Computed values

When Rh3Al2In in P4/mmm is calculated with PBEsol, the lowest optical phonon at the zone centre (negative if imaginary) is 95.42 cm⁻¹, the resistivity from phonons at 300 K (in the basal plane) is 6.231 μΩ cm, the resistivity from phonons at 300 K (along c) is 5.989 μΩ cm, the electron-phonon coupling constant λ is 0.175 and the electrons' mean free path at 300 K is 34.93 nm.
When ordered ZnS0.25Se0.25Te0.5 in Cm (+1.5% [010] uniaxial strain) is calculated with PET-OMat-S (machine-learned potential) (remark: without LO-TO splitting), the top optical phonon is 277 cm-1.
We ran HSE06 on Sr3Hg2Mg2P4 in P-3m1 and found that its energy of formation is -0.79 eV/atom.
When Y2Pt2Au in Immm is calculated with PET-OMat-S (machine-learned potential), the energy of formation is -1.09 eV/atom.
When NbVMo4 in Cmmm is calculated with r²SCAN, the density of states within about 0.2 eV of the Fermi level is 0.475 states/eV per atom, the Drude plasma energy (mean over directions) is 6.796 eV and the resistivity times mean free path, ρλ (mean over directions) is 8.851 10⁻¹⁶ Ω m².
When BaCaSn3O8 in Cm is calculated with PBEsol, the volume is 14.9 Å³/atom.
When Be2Al2Si2P5N in P1 is calculated with HSE06, the theoretical band gap is 1.72 eV.
We ran Tersoff (force field) on silica (SiO2) in C2 (-0.8% isotropic strain within the (010) plane) (remark: without LO-TO splitting) and found that its top optical phonon is 1248 cm-1. Experiment gives unstrained SiO2 (P42/mnm) a highest zone-centre phonon of 966.2 cm⁻¹ (Raman).
When TaRuNiCu in Pmmm (-2.4% biaxial strain in the (001) plane, other dimensions held) is calculated with HISS, the lowest optical phonon at the zone centre (negative if imaginary) is 134.0 cm⁻¹.
When Al6P3As2Sb in P-4m2 is calculated with PBEsol, the elastic constant C13 is 56.90 GPa, the elastic constant C33 is 110.2 GPa, the elastic constant C44 is 50.72 GPa, the Poisson's ratio (Hill average) is 0.275, the Vickers hardness (empirical estimate) is 6.022 GPa and the longitudinal speed of sound in a polycrystal is 6.301 km/s.
When A15 Fe in Pm-3n is calculated with PBEsol, the net moment is 2.04 μB/atom. As measured, Fe (bcc, Im-3m) has a saturation moment per atom of 2.2 μB.
When Cd3In2GaP3Se3 in Cm ((010)-plane biaxial strain: +1.6%, cell clamped out of plane) is calculated with HSE06, the mean distance to the nearest neighbour is 2.537 Å, the shortest distance from P to its first shell of neighbours is 2.412 Å and the longest distance from P to its first shell of neighbours is 2.604 Å.